Computed values

Formula	Symmetry	System	observed	Theory	Remark	Result
rhombohedral InAlSe3	R3c, no. 161	-	-	GGA-PBEsol	-	calculated E_LUMO − E_HOMO 0.000 eV
orthorhombic YAl2N3	Cmc2_1, no. 36	(110) facet, 15.0 Å thick film	-	HSE06@PBE	-	conduction band minimum below the vacuum level 1.40 eV
tetragonal NaLiCl2	P4/mmm, no. 123	-	-	GGA-PBEsol	-	elastic tensor component C33 63.44 GPa; elastic tensor component C44 15.85 GPa; VRH Poisson's ratio 0.249; speed of sound (longitudinal, polycrystalline) 5.087 km/s; transverse sound velocity vt of the polycrystalline aggregate 2.941 km/s; ΘD (elastic) 362.2 K
CdZn3O4	Cm	neutral O vacancy (site 5 of 8), 32-atom cell, from the pure elements	-	MACE-MPA-0 (machine-learned potential)	-	defect formation energy 4.21 eV
cubic TiSiO4	F-43m, no. 216	neutral antisite Si on the Ti sublattice, pure-element reservoirs, 24-atom supercell	-	WC	doubtful: it includes the strain energy of another functional's geometry	defect formation energy 1.22 eV
monazite-type SrCrO4	-	-	band gap = 2.45 eV (monazite-type, optical absorption)	GGA-PBEsol	-	calculated energy gap 2.74 eV
HfSiSe	P4/nmm	neutral Si-on-Se antisite, under -1% of biaxial strain in the (001) plane, 24-atom cell	-	GGA-PBEsol	-	average outward displacement of the defect's nearest neighbors -0.031 angstrom; maximum change in position of a host atom 0.040 angstrom
Zn2SSe	P3m1	(11-20) surface, 3.8 Å film	-	HSE06@PBE	-	conduction band minimum below the vacuum level 2.77 eV